Computed values

| Formula | Symmetry | System | Functional | Remark | Result | observed |
|---|---|---|---|---|---|---|
| zincblende ZnSe | - | Rh_Zn, 1 out of 16 | HISS | - | calculated widest gap in the density of states around EF 2.351 eV; calculated energy separation between the highest filled and lowest empty states 2.351 eV; net μ_spin per cell 3 Bohr magnetons; maximum spin magnetic moment on a single atom 2.009 Bohr magnetons | undoped ZnSe (F-43m): band gap 2.8 eV (bulk) |
| MgHN | Ama2 | P_N, 1 out of 16 | DD-r2SCANH | - | calculated widest gap in the density of states around EF 4.655 eV; calculated energy separation between the highest filled and lowest empty states 4.655 eV | - |
| La5GaTe8 | I-4 | - | HSE06 | - | calculated widest gap in the density of states around EF 1.458 eV; calculated energy separation between the highest filled and lowest empty states 1.458 eV | - |
| Sr4SSe3 | P2/c | Cl_Se (site 3 of 3), 1 out of 12 | r2SCAN+D4 | - | calculated widest gap in the density of states around EF 2.688 eV; calculated energy separation between the highest filled and lowest empty states 0.000 eV | - |
| GaAlS2Se | Cm | - | TM | - | calculated widest gap in the density of states around EF 2.149 eV; calculated energy separation between the highest filled and lowest empty states 2.149 eV | - |
| TlHgCl3 | Pnma | Cd substituting for Tl, 1 in 8 | HSE06 | - | calculated widest gap in the density of states around EF 2.709 eV; calculated energy separation between the highest filled and lowest empty states 0.000 eV | undoped TlHgCl3 (Pnma): band gap 2.74 eV (single crystal, 292 K, optical absorption edge) |
| Mg3GeSi4N8 | C2 | neutral Mg-on-Si antisite (site 2 of 3), 32-atom cell | B1WC | - | calculated widest gap in the density of states around EF 1.747 eV; calculated energy separation between the highest filled and lowest empty states 1.747 eV | - |
| HfSn4S6Se4 | P3m1 | V_S^{0} (site 4 of 6), supercell of 45 atoms | HLE16 | - | calculated widest gap in the density of states around EF 0.790 eV; calculated energy separation between the highest filled and lowest empty states 0.790 eV | - |
| SiO2 | Cmc21 | - | HSE06 | - | calculated widest gap in the density of states around EF 7.308 eV; calculated energy separation between the highest filled and lowest empty states 7.308 eV | SiO2 (amorphous, fused silica): band gap 8.9 eV |
| ScIn2Al2N5 | Imm2 | - | DD-RSH-CAM | - | calculated widest gap in the density of states around EF 3.071 eV; calculated energy separation between the highest filled and lowest empty states 3.071 eV | - |
| ScSi2TaO8 | I-4 | neutral O interstitial, 24-atom cell | HSE06 | - | calculated widest gap in the density of states around EF 5.063 eV; calculated energy separation between the highest filled and lowest empty states 5.063 eV | - |
| TiVCl6 | C2/m | Ni_V, 1 out of 4 | rVV10 | doubtful | calculated widest gap in the density of states around EF 0.281 eV | - |
| CdI2-type HfSe2 | - | Ga_Hf, with 25% gallium | HSE06+D3(BJ) | - | calculated widest gap in the density of states around EF 0.265 eV; calculated energy separation between the highest filled and lowest empty states 0.000 eV | HfSe2 (P-3m1): band gap 1.13 eV (n-type) |
| α-CuP2O4H4 | - | V_O^{0} (site 2 of 2), supercell of 44 atoms | r2SCAN+D3(BJ) | - | calculated widest gap in the density of states around EF 2.456 eV; calculated energy separation between the highest filled and lowest empty states 1.113 eV | - |
| Al2Si2O7 | P21/c | V_Al^{0}, supercell of 44 atoms | PBEsol | - | calculated widest gap in the density of states around EF 4.438 eV; calculated energy separation between the highest filled and lowest empty states 0.000 eV | - |
| SrHfO3 | Cmcm | Rb_Sr (4-fold site), 1 out of 8 | HSE06 | - | calculated widest gap in the density of states around EF 5.663 eV; calculated energy separation between the highest filled and lowest empty states 0.000 eV | undoped SrHfO3 (cubic perovskite, Pm-3m): band gap 6.1 eV |
| Mg3Cd3S5Te | Cm | - | HSE06 | - | calculated widest gap in the density of states around EF 2.108 eV; calculated energy separation between the highest filled and lowest empty states 2.108 eV | - |
| Ga3AlP2Sb2 | Pmm2 | Sb_P^{0} (next to 2 Al and 2 Ga), supercell of 32 atoms | DD-r2SCANH+SOC | - | calculated widest gap in the density of states around EF 0.850 eV; calculated energy separation between the highest filled and lowest empty states 0.850 eV | - |
| Sc4InGa3N8 | P3m1 | - | DD-r2SCANH | - | calculated widest gap in the density of states around EF 2.860 eV; calculated energy separation between the highest filled and lowest empty states 2.860 eV | - |
| Na2SnF6 | P-31m | V_F^{0}, supercell of 27 atoms | LDA | - | calculated widest gap in the density of states around EF 2.836 eV; calculated energy separation between the highest filled and lowest empty states 0.506 eV | - |
| Y3Sc4AlN8 | P2 | - | AK13 | - | calculated widest gap in the density of states around EF 0.952 eV; calculated energy separation between the highest filled and lowest empty states 0.952 eV | - |
| ZnIn2SSe3 | P1 | V_S^{0}, supercell of 35 atoms | r2SCAN | - | calculated widest gap in the density of states around EF 1.792 eV; calculated energy separation between the highest filled and lowest empty states 1.792 eV | - |
| In2SeS | P2/m | I_S, 1 out of 8 | HSE06+D3(BJ) | doubtful: the cell isn't fully relaxed | calculated widest gap in the density of states around EF 0.549 eV; calculated energy separation between the highest filled and lowest empty states 0.000 eV | - |
| orthorhombic SiSe2 | - | Re_Si, 1 out of 16 | GW (G0W0 from r2SCAN) | - | calculated widest gap in the density of states around EF 1.406 eV; calculated energy separation between the highest filled and lowest empty states 1.406 eV | undoped SiSe2 (phase not stated): band gap 2.4 eV |
| CdAt2 | R-3m | - | rev-vdW-DF2 | - | calculated widest gap in the density of states around EF 1.208 eV; calculated energy separation between the highest filled and lowest empty states 1.208 eV | - |
| AgCNS | Pnnm | Cd substituting for Ag, 1 in 8 | GW (G0W0 from r2SCAN) | doubtful | calculated widest gap in the density of states around EF 1.432 eV | AgCNS (C2/c): band gap 3.4 eV (powder, nanostructure, diffuse reflectance) |
| ferroelectric LiNbO3 | - | - | HSEsol | - | calculated widest gap in the density of states around EF 5.088 eV; calculated energy separation between the highest filled and lowest empty states 5.088 eV | band gap 4.0 eV (trigonal) |
| Sc4Al3N7 | C2/m | - | HSE06 | - | calculated widest gap in the density of states around EF 1.753 eV; calculated energy separation between the highest filled and lowest empty states 1.753 eV | - |
| tetragonal SrTiO3 | I4/mcm | Bi substituting for Sr, 25% Bi | mTASK | - | calculated widest gap in the density of states around EF 3.527 eV; calculated energy separation between the highest filled and lowest empty states 0.000 eV | undoped SrTiO3 (perovskite, I4/mcm): band gap 3.26 eV (single crystal, 3 K, optical absorption) |
| MgIn2Se4 | I-42m | S_Se, with 3.12% sulfur | HSE06 | - | calculated widest gap in the density of states around EF 2.003 eV; calculated energy separation between the highest filled and lowest empty states 2.003 eV | - |
| Sb4Se3Te3 | Cm | As_Te (site 2 of 3), 1 out of 9 | HSE06+D3(BJ) | - | calculated widest gap in the density of states around EF 0.218 eV; calculated energy separation between the highest filled and lowest empty states 0.000 eV | undoped Sb2Se1.5Te1.5 (alloy): optical gap 0.09 eV (optical properties) |
| CdSbO3 | R3 | neutral Cd vacancy (site 2 of 2), 30-atom cell | PBEsol | doubtful | calculated widest gap in the density of states around EF 0.215 eV | - |